DFT results

| formula | space group | system | method | remark | highest phonon wavenumber at q = 0 (without LO–TO splitting) [cm^-1] | observed |
|---|---|---|---|---|---|---|
| Rb2CaMgBi2 | P-4m2 | - | DFT-LDA | without LO-TO splitting | 215 | - |
| InSb-IV | Cmcm | -1.2% uniaxial strain along [001] | MACE-MPA-0 (machine-learned potential) | doubtful: it relaxed to a cell whose proportions differ from the given one's by over 8%; without LO-TO splitting | 133 | unstrained InSb (zinc blende, F-43m): highest zone-centre phonon 180 cm⁻¹ (Raman spectroscopy) |
| CaMgZn2In | I-4m2 | - | HSE03 | without LO-TO splitting | 224 | - |
| GeCu2O4 | Fddd | +2% biaxial strain in the (110) plane | CHGNet 0.3.0 (machine-learned potential) | without LO-TO splitting | 654 | - |
| ZnCdSn2P3As | P1 | - | MACE-MPA-0 (machine-learned potential) | without LO-TO splitting | 315 | - |
| Ga2AlP2As | P-3m1 | on the lattice of In2AlP2As | PET-OMat-S (machine-learned potential) | without LO-TO splitting | 206 | - |
| TiPtAl2 | P4/mmm | - | PET-OMAD-S (machine-learned potential) | without LO-TO splitting | 389 | - |
| PtBiTe | Pmn21 | ε_[001] = +1.6%, uniaxial | PET-OMAD-S (machine-learned potential) | without LO-TO splitting | 158 | - |
| ReNi2 | Cmcm | - | HISS | without LO-TO splitting | 292 | - |
| Na2ThAs2 | P-3m1 | -1.2% (11-20) biaxial strain | hybrid DFT (HSE06) | without LO-TO splitting | 204 | - |
| GeSi2 | P-3m1 | -3% (0001) biaxial strain | DFT (PBEsol) | without LO-TO splitting | 517 | - |
| CoSi | Pnma | - | hybrid DFT (HSE06) | without LO-TO splitting | 439 | CoSi (P213): highest zone-centre phonon 420 cm⁻¹ (single crystal, infrared reflectivity) |
| MgYScIn | F-43m | - | hybrid DFT (HSE06) | without LO-TO splitting | 239 | - |
| BaAgP | P63/mmc | - | DFT (r2SCAN) | without LO-TO splitting | 217 | - |
| In2GaAlP4 | Pm | ε = -3% along [010], all other strain components zero | hybrid DFT (HSE06) | without LO-TO splitting | 437 | - |
| HfFeIrIn | F-43m | +2.4% biaxial strain in (110), no Poisson relaxation | DFT (PBEsol) | without LO-TO splitting | 201 | - |
| Ag2HgGeTe4 | I-42m | +0.5% biaxial strain in the (100) plane | DFT (r2SCAN) | without LO-TO splitting | 218 | - |
| AgCd2GaTe4 | Pmn21 | - | DFT (PBEsol) | without LO-TO splitting | 201 | - |
| TbSBr | P4/nmm | - | PBEsol+U | without LO-TO splitting | 286 | - |
| In2Al5As4Bi3 | R3m | - | PET-MAD-S 1.6 (machine-learned potential) | without LO-TO splitting | 363 | - |
| CdAl2S4 | R-3m | - | vdW-DF3-opt2 | without LO-TO splitting | 565 | CdAl2S4 (I-4): highest zone-centre phonon 449 cm⁻¹ (single crystal, Raman scattering) |
| Mg4HgTe5 | R3m | - | DFT (r2SCAN) | without LO-TO splitting | 278 | - |
| SnC | P42/mnm | - | rev-vdW-DF2 | without LO-TO splitting | 674 | - |
| ScMoV4 | F-43m | - | HSE12 | without LO-TO splitting | 275 | - |
| Sr2Cu2CoO2S2 | I4/mmm | - | DFT (r2SCAN) | doubtful: the run may have ended in a false, metastable or unconverged electronic or spin state; without LO-TO splitting | 561 | - |
| GaAl5As5Sb | P3m1 | - | PET-OMat-S (machine-learned potential) | without LO-TO splitting | 370 | - |
| cubic perovskite caesium magnesium chloride | - | - | DFT (r2SCAN) | without LO-TO splitting | 233 | - |
| Ta6IrPd | I4/mmm | - | DFT (PBEsol) | without LO-TO splitting | 186 | - |
| Cd2OSe | P3m1 | external pressure of 1 GPa | DFT-LDA | without LO-TO splitting | 421 | - |
| V5Pt | Cmmm | constrained to the V5Ni lattice | hybrid DFT (HSE06) | without LO-TO splitting | 345 | - |
| zirconium digermanide | Cmcm | - | hybrid DFT (HSE06) | without LO-TO splitting | 259 | - |
| HfPd2 | P6/mmm | - | hybrid DFT (HSE06) | without LO-TO splitting | 218 | - |